Computed values

According to B3LYP, defect stannite In2HgTe4 has a lattice constant a of 6.407 Å and a cell parameter along the c axis of 13.224 Å. Experiment gives it a = 6.186, c = 12.37 Å (defect stannite). According to HSE06+D3, perovskite CoKF3 has a calculated E_g (direct) of 5.09 eV. At the BLYP level, fluorite CaF2 shows a V/N of 14 Å³/atom. Experimentally, CaF2 (Fm-3m) has a volume of 13.59 Å³/atom (298 K, diffraction). According to r2SCAN+D3, chalcopyrite CuInSe2 [I-42d] has an elastic tensor component C33 of 83.1 GPa, an elastic tensor component C44 of 33.5 GPa and an elastic tensor component C66 of 33.0 GPa. At the RPBE level, chalcopyrite CdGeP2 shows a V/N of 24 Å³/atom. When CdGeP2 (I-42d) is measured, the volume is 22.15 Å³/atom (diffraction). According to rVV10, Ni2MnIn [Fm-3m] has a V/N of 14 Å³/atom. When it is measured, the volume is 13.96 Å³/atom (diffraction). At the AM05 level, AgAuTe4 [P2/c] shows a lattice constant a of 8.865 Å, a b of 4.417 Å, a cell parameter along the c axis of 10.108 Å and a lattice parameter β of 124.17 °. In experiments on AgAuTe4 (P2/c), b = 4.478 Å (X-ray structure refinement, on the paper's own axes). At the MS2 level, the potassium palladium selenide K2PdSe10 [Pbam, #55] shows a V/N of 30 Å³/atom. According to BLYP, the cesium erbium zinc selenide CsErZnSe3 [Cmcm, #63] has a V/N of 33 Å³/atom. As measured, it has a volume of 29.45 Å³/atom (153 K, diffraction). At the G0W0@HSE06 level, the cadmium scandium sulfide CdSc2S4 [Fd-3m, #227] (based on the r2SCAN crystal structure) shows a calculated E_g (direct) of 2.66 eV. When CdSc2S4 (Fd-3m) is measured, the band gap is 2.3 eV (spinel). At the r2SCAN+D3 level, KIO4 [I41/a] shows an electronic part of the relative permittivity (ε_el) of 2.69. At the GGA-PBEsol level, half-Heusler ZrCoSb [F-43m] shows a calculated E_g (direct) of 1.78 eV. At the GGA-PBE level, fluorite-type SrCl2 [Fm-3m] shows a lattice constant a of 7.041 Å. Measurements on it find a = 6.98 Å (C1 (fluorite or antifluorite type)). At the r²SCAN level, the neodymium titanium oxide Nd2Ti2O7 [P2_1, #4] shows a formation enthalpy of -3.6 eV atom⁻¹. According to HSE06+D3, delafossite GaAgO2 [R-3m, #166] has a lattice constant a of 2.964 Å and a cell parameter along the c axis of 18.457 Å. Experiment gives it a = 2.989, c = 18.534 Å (3-layer polytype, powder). At the rev-vdW-DF2 level, the vanadium molybdenum oxide VMoO5 [P4/n, #85] (remark: in its own antiferromagnetic order) shows a net spin moment of 0.0 μB per atom. According to revPBE+D3, antiferroelectric KCN has an effective isotropic shear modulus μ of 5.41 GPa, an E (polycrystalline average) of 14.5 GPa and a ν (polycrystalline) of 0.338. At the G0W0@HSE06 level, Bi2O2Se [I4/mmm] (on the r2SCAN structure) shows a calculated E_g of 1.4 eV. According to revPBE+D3, ZrW2O8 [P213] (remark: D3 may have made this false) has a lattice constant a of 9.255 Å. As measured, it has a = 9.149 Å (298 K, powder X-ray diffraction). At the PBE+U level, spinel Cr2CdO4 [Fd-3m, #227] shows a V/N of 12 Å³/atom. In experiments on it, the volume is 11.34 Å³/atom (diffraction). According to r2SCAN+U, the nickel tungsten oxide NiWO4 [P2/c, #13] has a spin magnetic moment μ_S on the nickel atom of 1.71 μB. As measured, it has an ordered moment of 2.25 μB (single crystal, for Ni, single-crystal neutron diffraction). At the vdW-DF3-opt2 level, Ba5B3O9F [Pnma, #62] shows a lattice constant a of 7.573 Å, a b of 14.738 Å and a cell parameter along the c axis of 10.285 Å. Experimentally, Ba5B3O9F (Pnma) has a = 7.608, b = 14.83, c = 10.287 Å (orthorhombic, Sr5(BO3)3F type, Pnma setting, X-ray diffraction, on the paper's own axes). According to optB88-vdW, the barium nickel tungsten oxide Ba2NiWO6 [Fm-3m, #225] has a spin magnetic moment μ_S on the nickel atom of 1.55 μB. As measured, Ba2NiWO6 (Fm-3m) has an ordered moment of 2.3 μB (perovskite, for Ni, neutron diffraction). According to LC-ωPBE, In2Te3 [Imm2] (on the r2SCAN+rVV10 structure) has a calculated E_g of 5.3 eV. Experiment gives In2Te3 (α, F-43m) a band gap of 1.1 eV (298 K).